CrB-type YSi
functional: r2SCAN meta-GGA
ρ(300 K): 23.9 micro-ohm cm
experiment: resistivity 51 μΩ cm (293 K)

AlBP₂ (P3m1, trigonal), under 10 GPa
functional: LC-ωPBE
mean atomic volume: 14.4 A^3/atom

ZrSi2 (P6422), on the lattice of TaSi2
functional: HSE06 hybrid DFT
computed energy gap: 0.00 eV
experiment: unstrained ZrSi2 (Cmcm): band gap 0 eV (metallic, no gap)

anti-CdI2-type Ti₂O (P3̄m1, trigonal), [11̄00] axis strained uniaxially by -2%
functional: GFN1-xTB (tight binding)
computed energy gap: 0.00 eV

K₃Au₂Br (P4/mmm, tetragonal)
functional: r2SCAN meta-GGA
remark: without LO-TO splitting
highest optical phonon frequency at Γ: 149 cm-1

fcc Pd
functional: BEEF-vdW
mean atomic volume: 15.8 A^3/atom
experiment: volume 14.71 Å³/atom (diffraction)

HfZrN2 (P63/mmc)
functional: PET-OMat-S (machine-learned potential)
C44: 161.1 GPa
Poisson's ratio (Voigt–Reuss–Hill average): 0.225
longitudinal sound velocity v_l (polycrystalline): 6.591 km s⁻¹
transverse elastic wave velocity in the polycrystal: 3.925 km s⁻¹
elastic Debye temperature θ_D: 565.6 K

CoGa₂ (P4/mmm, tetragonal)
functional: MACE-MPA-0 (machine-learned potential)
remark: without LO-TO splitting
highest optical phonon frequency at Γ: 262 cm-1

ZnIn₂O₄ (Imma, orthorhombic), in the unit cell of ZnGa₂O₄
functional: HSEsol
computed smallest valence-to-conduction band gap at the same k-point: 2.706 eV

Mg2GeO4 (P-3m1)
functional: r2SCAN meta-GGA
mean atomic volume: 11.0 A^3/atom
experiment: Mg2GeO4 (Fd-3m): volume 10.01 Å³/atom (diffraction)

Cs₃KMoWO₈ (P3m1, trigonal)
functional: HSE06 hybrid DFT
ΔH_f: -2.17 eV per atom

orthorhombic LaGaO3 (Pnma), +1.2% shear strain between [100] and [010]
functional: r2SCAN meta-GGA
static dielectric constant κ: 27.1
experiment: unstrained LaGaO3 (distorted perovskite, Pnma): static permittivity 25